Calculated properties

tetragonal In3AlP4 [#121] by HSE06 => theoretical direct gap Eg^dir 1.99 eV [observed: In3AlP4 (alloy, P63mc): band gap = 2.05 eV (nanostructure, 300 K, cathodoluminescence)]
Ag3TaTe4 [P-43m] by HSE06 => theoretical direct gap Eg^dir 2.32 eV